- (011̄8)-oriented In₃GaS₄ surface (R3m): r²SCAN+rVV10 (remark: perhaps lowered by a distortion) surface formation energy 0.50 J/m²
- Ti8C3N4 (C2/m): r2SCAN shear modulus G 182 GPa, Young's modulus E 441 GPa
- TlLa2VMo2O12 (C2/c): PBEsol K_0 84 GPa
- Cu2Si2As3P (Pmn21), wavelength: 633, thickness: 10: r2SCAN lowest plasma energy E_p over electric-field directions 2.76 eV, ω_p,mid/ω_p,max (principal values) 0.68, reflectance R at λ = 633 nm 29 %, LSPR quality factor −ε′/ε″ (λ = 633 nm) 0.00, L* 62, a* 0.00
- Sr4YRh5Al20Si10 (P4/m): r2SCAN cell volume per atom 18.2 A^3/atom
- MoRe₃ (P6₃/mmc): r2SCAN calculated electronic band gap 0.00 eV
- La₃Ac₄Te₈ (I4/mmm): r²SCAN+rVV10 theoretical density 6.84 g/cc, E_hull (compound itself excluded from the hull) 37 meV/atom, cohesive energy per atom 5.02 eV per atom, DOS at E_F 0.45 per eV per atom
- cubic tripotassium antimonide, temperature: 600, bands: hse06, doping: 21: Boltzmann transport at a constant relaxation time (r²SCAN's bands fitted to HSE06's, with spin-orbit coupling) peak thermoelectric power factor (PF) for holes at 600 K with a constant relaxation time of 10 fs 25.9 μW/(cm K²), doping-optimized p-type power factor along the most favorable axis at 600 K for a 10 fs scattering time 25.9 μW/(cm K²), p-type power factor anisotropy at 600 K (best-axis peak over worst-axis value at the same doping) 1.0
- karrooite (MgTi2O5) (Cmcm), no spin: r²SCAN+U cell volume per atom 11.4 A^3/atom; vs experiment: MgTi2O5 (Cmcm): volume 11.37 Å³/atom (diffraction)
- Hf₄InGaC₂ (P6̄m2), spin-orbit: if heavy: the bands' velocities (r²SCAN, with PBEsol's spin-orbit correction) unscreened free-carrier plasma energy (r2SCAN meta-GGA, any SOC correction included) 4.06 eV
- (001)-oriented ScHf₄N₄ surface (I4/m): r2SCAN surface formation energy 1.65 J/m²
- Cs₂BaIr (Cmcm), start: r²SCAN: G0W0@r²SCAN τ_e at 2 eV (G₀W₀) 1.9 fs, G₀W₀ IMFP for 2 eV electrons 0.4 nm, quasihole lifetime at 2 eV from one-shot GW 2.6 fs, hot-hole inelastic mean free path λ_h at 2 eV from one-shot GW 0.3 nm, G₀W₀ IMFP for 5 eV electrons 0.3 nm
- K₂Pt₂Ge (C2/c): r2SCAN theoretical density 7.37 g/cc, E_hull (compound itself excluded from the hull) 7 meV/atom, cohesive energy per atom 3.78 eV per atom, DOS at E_F 0.23 per eV per atom
- Mo₂O₅F₂ (Fmm2): r2SCAN calculated electronic band gap 2.96 eV
- Ag₂BeGeSe₄ (I4̄), carriers: electrons: PBEsol, with the gap widened to HSE06's ε_∞ (scissor-corrected to the HSE06 gap) 7.7, ε_static (E_g widened to the HSE06 value) 10.5
- Ca₁₂Se₃F₂₀ (C2/m): HSE06 calculated direct gap E_g^dir 1.58 eV
- CoGaAl (Pnma): r2SCAN K_0 115 GPa
- Ba2Mn3GaGeAs3 (P1), j: 1.1, double counting: fixed, bands: r2scan, kelvin: 600: r²SCAN+DMFT at 600 K with J = 1.1 eV and a fixed double counting, paramagnetic, with an assumed rate for phonons (remark: sensitive to the assumed scattering) S(600 K) from paramagnetic DMFT 1 uV/K
- ScHfInN (P6₃mc): r2SCAN r2SCAN electron-phonon resistivity at 300 K in the lowest-resistivity direction 8.84 micro-ohm cm, ρ_max/ρ_min over crystal directions in r2SCAN 19.63, electrical resistivity due to phonon scattering at 77 K, calculated with Ziman's formula and the r2SCAN functional 1.55 micro-ohm cm, r2SCAN phonon-limited TCR at 300 K 0.409 % per K, τ_Drude (300 K, r2SCAN) 25.4 fs, unscreened plasma frequency ω_p from the r²SCAN functional 3.86 eV
- Zn₁₀Si₉As₁₂P₄Te₄ (I4̄): r²SCANh cell volume per atom 22.1 A^3/atom
- CsAsO₃ (Pna2₁), temperature: 300: Boltzmann equation in r²SCAN average phonon linewidth-to-frequency ratio at 300 K from the Boltzmann transport equation with r2SCAN 58.32 %
- NaLi2Zr3Se4S2 (Fddd): r²SCAN, for the best-conducting or the mean polarisation (remark: above a zero of ε1 at 1.59 eV that is too damped to count) lowest plasmon resonance energy (max-conductivity or avg. polarization) 18.72 eV
- RbB2PO6 (Pna21): r2SCAN calculated electronic band gap 6.13 eV
- In₄Te₂S (Pnnm): HSE06 calculated electronic band gap 0.17 eV
- Co₂AlSi₂ (P3̄m1): r2SCAN theoretical density 5.55 g/cc, E_hull (compound itself excluded from the hull) 31 meV/atom, cohesive energy per atom 4.93 eV per atom, DOS at E_F 0.28 per eV per atom
- KTlIn₂Te₄ (I422): r²SCAN+rVV10 shear modulus G 16 GPa, Young's modulus E 39 GPa
- Mn₂FeNiB₂ (Fmm2): r2SCAN largest atomic magnetic moment 2.51 Bohr magnetons, μ_0M 1.32 T, magnitude of the spin polarization at the Fermi level 10 %, energy of the lowest non-ferromagnetic order relative to the ferromagnetic state 15 meV per magnetic atom
- CaNbO₃ (Pnma): r2SCAN transparency bandwidth above the lowest plasmon energy 2.73 eV, bandwidth of hyperbolic dispersion 0.00 eV, CIELAB chroma C*_ab 58, L* 39, a* 53, yellowness (b*) 22
- Bi₂Nb₃Te₅ (I4̄3m), temperature: 300: r²SCAN+rVV10 largest principal value of the r2SCAN BTE lattice thermal conductivity tensor at 300 K 7.04 W m-1 K-1, Tr(κ_L)/3 of the isotopically pure material at 300 K (BTE, r2SCAN functional) 7.31 W m-1 K-1, relative weight of four-phonon processes in the scattering of heat-conducting phonons at 300 K (r2SCAN Boltzmann transport) 1.5 %, phonon mean free path at which the normalized cumulative κ_L reaches 0.5 (BTE with r2SCAN, T = 300 K) 115.6 nm, κ_ph,a (300 K, r2SCAN BTE) 7.04 W m-1 K-1, component of the lattice thermal conductivity tensor along b at 300 K (DFT-r2SCAN, BTE) 7.04 W m-1 K-1
- MgCuP (F4̄3m): r2SCAN shear modulus G 43 GPa, Young's modulus E 111 GPa
- (210)-oriented Mg₃GaO surface (Pm3̄m): PBEsol surface formation energy 0.93 J/m²
- (012)-oriented RbAgCdTe₂ surface (Pnma): r²SCAN+rVV10 surface formation energy 0.39 J/m²